First-principles data

We ran r²SCAN+D3(BJ) on monoclinic In4PbGe3Te4 (Pm, No. 6) and found that its lattice parameter a is 7.440 Å, its b-axis lattice constant is 4.290 Å, its lattice constant c is 12.58 Å, its density ρ is 5.881 g/cm3, its ⟨dNN⟩ is 2.686 Å and its angle β between the conventional lattice vectors a and c is 101.3 deg.
We ran GGA-PBEsol on hexagonal RbTiBr3 (P63/mmc, No. 194) (-0.8% equibiaxial strain in (11-20)) and found that its lattice parameter a is 7.529 Å, its lattice constant c is 5.730 Å, its density ρ is 4.374 g/cm3, its ⟨dNN⟩ is 2.817 Å, its minimum first-shell distance around Rb is 3.575 Å and its longest Rb–neighbour distance in the first coordination sphere is 3.805 Å. In the lab, unstrained RbTiBr3 (P63/mmc) shows a = 7.527, c = 6.316 Å (experimental cell quoted from ICSD 154257).
We ran GGA-PBEsol on tetragonal VRuCo2 (P4/mmm, No. 123) and found that its lattice parameter a is 3.554 Å, its lattice constant c is 3.604 Å, its density ρ is 9.845 g/cm3 and its ⟨dNN⟩ is 2.513 Å.
When trigonal CaSn2Te3 (P-3m1, No. 164) is calculated with HSE06 hybrid DFT, the lattice parameter a is 4.512 Å, the lattice constant c is 11.11 Å, the density ρ is 5.599 g/cm3, the ⟨dNN⟩ is 3.191 Å, the minimum first-shell distance around Sn is 3.183 Å and the longest Sn–neighbour distance in the first coordination sphere is 3.205 Å.
When ZrNi2Si2 (I4/mmm) is calculated with r2SCAN meta-GGA, the lattice parameter a is 3.749 Å, the lattice constant c is 9.647 Å, the density ρ is 6.484 g/cm3, the ⟨dNN⟩ is 2.381 Å, the minimum first-shell distance around Si is 2.252 Å and the longest Si–neighbour distance in the first coordination sphere is 2.328 Å. In the lab, it shows a = 3.75, c = 9.68 Å (diffraction).
When monoclinic Ti5Co2 (C2/c, No. 15) (15 GPa) is calculated with r2SCAN meta-GGA, the lattice parameter a is 13.09 Å, the b-axis lattice constant is 5.512 Å, the lattice constant c is 5.359 Å, the density ρ is 6.144 g/cm3, the ⟨dNN⟩ is 2.270 Å and the minimum first-shell distance around Ti is 2.208 Å.
When triclinic TlC4O2F2 (P-1, No. 2) (-1.5% axial strain in the [010] direction) is calculated with r2SCAN meta-GGA, the lattice parameter a is 3.687 Å, the b-axis lattice constant is 6.683 Å, the lattice constant c is 10.16 Å, the density ρ is 4.473 g/cm3, the ⟨dNN⟩ is 1.483 Å and the minimum first-shell distance around Tl is 2.776 Å. Experiment gives TlC4O2F2 (P-1) a = 3.718, b = 6.76, c = 10.202 Å (293 K, X-ray diffraction, on the paper's own axes).
When rhombohedral PtNi2In4 (R-3m, No. 166) (+1.5% axial strain in the [0001] direction) is calculated with r2SCAN meta-GGA, the lattice parameter a is 4.130 Å, the lattice constant c is 27.45 Å, the density ρ is 9.479 g/cm3, the ⟨dNN⟩ is 2.635 Å, the minimum first-shell distance around Pt is 2.622 Å and the longest Pt–neighbour distance in the first coordination sphere is 2.766 Å.
When rhombohedral AgAlS2 (R3m, No. 160) is calculated with HSE06 hybrid DFT, the lattice parameter a is 3.519 Å, the lattice constant c is 20.65 Å, the density ρ is 4.475 g/cm3 and the ⟨dNN⟩ is 2.409 Å. As measured, AgAlS2 (chalcopyrite, I-42d) has a density of 3.94 g/cm³.
We ran r²SCAN+D3(BJ) on trigonal ZrNb2ReS8 (P3m1, No. 156) and found that its lattice parameter a is 3.365 Å, its lattice constant c is 24.13 Å, its density ρ is 5.050 g/cm3, its ⟨dNN⟩ is 2.472 Å, its minimum first-shell distance around Zr is 2.517 Å and its longest Zr–neighbour distance in the first coordination sphere is 2.537 Å.
When monoclinic SeTe (C2/m, No. 12) (+1% equibiaxial strain in (001)) is calculated with r²SCAN+D3(BJ), the lattice parameter a is 6.022 Å, the b-axis lattice constant is 8.929 Å, the lattice constant c is 4.809 Å, the density ρ is 5.616 g/cm3, the ⟨dNN⟩ is 2.585 Å and the minimum first-shell distance around Te is 2.840 Å.
When 4H-GeC (-3% axial strain in the [0001] direction) is calculated with r2SCAN meta-GGA, the lattice parameter a is 3.235 Å, the lattice constant c is 10.26 Å, the density ρ is 6.046 g/cm3, the ⟨dNN⟩ is 1.943 Å, the minimum first-shell distance around C is 1.937 Å and the longest C–neighbour distance in the first coordination sphere is 1.970 Å.
When trigonal BaMnOsO6 (P312, No. 149) (parallel spins) is calculated with GGA-PBEsol, the lattice parameter a is 5.137 Å, the lattice constant c is 5.569 Å, the density ρ is 6.243 g/cm3 and the ⟨dNN⟩ is 1.973 Å.
We ran r2SCAN meta-GGA on trigonal CoAu5In2Bi2 (P3m1, No. 156) and found that its lattice parameter a is 4.486 Å, its lattice constant c is 12.55 Å, its density ρ is 12.84 g/cm3 and its ⟨dNN⟩ is 2.751 Å.
When MnIrCoAl (F-43m) is calculated with r2SCAN meta-GGA, the lattice parameter a is 5.878 Å, the density ρ is 10.89 g/cm3 and the ⟨dNN⟩ is 2.545 Å.
We ran HSE06 hybrid DFT on tetragonal CsRb2RhO4 (I-4m2, No. 119) and found that its lattice parameter a is 6.600 Å, its lattice constant c is 7.771 Å, its density ρ is 4.618 g/cm3, its ⟨dNN⟩ is 2.271 Å, its minimum first-shell distance around O is 1.837 Å and its longest O–neighbour distance in the first coordination sphere is 1.837 Å.
We ran GGA-PBEsol on wurtzite LiBr (4.5 GPa) and found that its lattice parameter a is 3.943 Å, its lattice constant c is 6.238 Å, its density ρ is 3.433 g/cm3, its ⟨dNN⟩ is 2.388 Å, its minimum first-shell distance around Br is 2.388 Å and its longest Br–neighbour distance in the first coordination sphere is 2.398 Å. Experiment gives LiBr (Fm-3m) at ambient pressure a density of 3464 kg/m³ (298 K).
We ran HSE06 hybrid DFT on CdHgZn2S4 (I-42m) (+2% uniaxial strain along [001]) and found that its lattice parameter a is 5.587 Å, its lattice constant c is 11.68 Å, its density ρ is 5.210 g/cm3, its ⟨dNN⟩ is 2.415 Å, its minimum first-shell distance around S is 2.371 Å and its longest S–neighbour distance in the first coordination sphere is 2.555 Å.
We ran GGA-PBEsol on B2 NiMn (Pm-3m, No. 221) and found that its lattice parameter a is 2.869 Å, its density ρ is 7.986 g/cm3, its ⟨dNN⟩ is 2.485 Å, its minimum first-shell distance around Ni is 2.485 Å and its longest Ni–neighbour distance in the first coordination sphere is 2.485 Å. As measured, NiMn (Pm-3m) has a = 2.98 Å (diffraction).
When monoclinic Bi3CrNbO9 (P21, No. 4) is calculated with PBE+U, the lattice parameter a is 5.485 Å, the b-axis lattice constant is 5.543 Å, the lattice constant c is 12.83 Å and the angle β between the conventional lattice vectors a and c is 101.4 deg.
When orthorhombic C4H10NO5Re (Pca21, No. 29) (1 GPa) is calculated with r²SCAN+D3(BJ), the lattice parameter a is 12.15 Å, the b-axis lattice constant is 5.535 Å, the lattice constant c is 10.86 Å, the density ρ is 3.079 g/cm3, the ⟨dNN⟩ is 1.248 Å and the minimum first-shell distance around H is 1.029 Å. In the lab, C4H10NO5Re (Pca21) shows a = 12.44, b = 5.748, c = 11.042 Å (100 K, diffraction, on the paper's own axes).
When Ga6PAs5 (C2) (+2% uniaxial strain along [100]) is calculated with HSE06 hybrid DFT, the lattice parameter a is 12.88 Å, the b-axis lattice constant is 5.603 Å, the lattice constant c is 7.996 Å, the density ρ is 5.020 g/cm3, the ⟨dNN⟩ is 2.429 Å and the minimum first-shell distance around As is 2.451 Å.
When orthorhombic Cu2ZnZrSe4 (Fmm2, No. 42) is calculated with r2SCAN meta-GGA, the lattice parameter a is 8.116 Å, the b-axis lattice constant is 8.123 Å, the lattice constant c is 11.21 Å, the density ρ is 5.386 g/cm3 and the ⟨dNN⟩ is 2.446 Å.
When Sn5Pb2Si3 (Imm2) (+0.5% biaxial strain in the (001) plane) is calculated with r2SCAN meta-GGA, the lattice parameter a is 4.382 Å, the b-axis lattice constant is 4.470 Å, the lattice constant c is 32.03 Å, the density ρ is 5.781 g/cm3, the ⟨dNN⟩ is 2.693 Å and the minimum first-shell distance around Sn is 2.636 Å.